Simulation summary

SevenNet-0 (machine-learned potential) gives Nb2W in P-3m1 a volume per atom of 17.5 Å^3/atom.
PET-OMat-S (machine-learned potential) predicts that VNb2N3 in P-6m2 has a volume per atom of 10.3 Å^3/atom.
PBEsol predicts that V2LuYO8 in I-4m2 has a theoretical density of 5.288 g cm⁻³, an average nearest-neighbor distance of 1.802 Å, a lattice parameter a of 7.063 Å, a lattice parameter c of 6.217 Å, an avg. distance from Lu to its 8 NNs of 2.326 Å and an avg. distance from Y to its 8 NNs of 2.345 Å.
PBEsol gives C15 LaRh2 an electron-phonon coupling parameter of 0.305 and an electron mean free path at room temperature of 6.748 nm.
In the lab, unstrained BeSe (adamantine, F-43m) shows a band gap of 4.3 eV (300 K). SCAN predicts that zinc-blende BeSe in F-43m (+2.4% uniaxial strain along [110]) has a calculated bandgap of 2.95 eV.
LDA gives defect chalcopyrite Al2HgS4 a calculated bandgap of 2.21 eV.
PBEsol predicts that Na2O in Fm-3m (remark: without LO-TO splitting) has a top zone-centre optical mode of 281 1/cm.
LDA predicts that NiAs-type CuSn (-1% uniaxial strain along [0001]) (remark: doubtful) has a uniaxial stress (tension positive) of -1.392 GPa.
Experimentally, unstrained CaO (phase not stated) has an electron mass of 0.68 m_e (700 to 800 K, polaron, Hall mobility). PBE predicts that rock-salt CaO in Fm-3m (-1.6% uniaxial strain along [111]) has a conduction-band effective mass of 0.58 m0.
LDA gives hcp Cd in P63/mmc a (ρλ)_ab of 12.38 10⁻¹⁶ Ω m² and a c-axis resistivity scaling figure of merit (ρ0λ) of 11.61 10⁻¹⁶ Ω m².
When unstrained ZnSe (zincblende, F-43m) is measured, the highest zone-centre phonon is 207 cm⁻¹ (Raman scattering). Stillinger-Weber (force field) predicts that zinc-blende ZnSe in F-43m (-1% biaxial strain in the (111) plane) (remark: without LO-TO splitting) has a top zone-centre optical mode of 342 1/cm.
As measured, GaAs (F-43m) has a = 5.653 Å (zincblende, table headed low temperature) and a density of 5.3 g/cm³ (cubic, single crystal). PBEsol gives zinc-blende GaAs in F-43m a lattice parameter a of 5.661 Å, a theoretical density of 5.295 g cm⁻³, an average nearest-neighbor distance of 2.451 Å, a shortest bond length from As to its first coordination sphere of 2.451 Å and a longest As bond length in the first coordination shell of 2.451 Å.
Measurements on unstrained InP (zincblende, F-43m) find a band gap of 1.34 eV (300 K, direct). GW (G0W0@LDA) predicts that zinc-blende InP in F-43m (-1.5% biaxial strain in the (001) plane) has a calculated minimum direct band gap of 1.261 eV.
r²SCAN gives silver subfluoride (Ag2F) (+1% uniaxial strain along [1-100]) (remark: without LO-TO splitting) a top zone-centre optical mode of 260 1/cm.
When unstrained CdTe (F-43m) is measured, the volume is 34.01 Å³/atom (diffraction). r²SCAN predicts that zinc-blende CdTe (+2.4% biaxial strain in the (001) plane) has a volume per atom of 35.7 Å^3/atom.
PET-OMAD-S (machine-learned potential) gives ScZrN2 in P4/mmm a bulk modulus B0 of 227 GPa.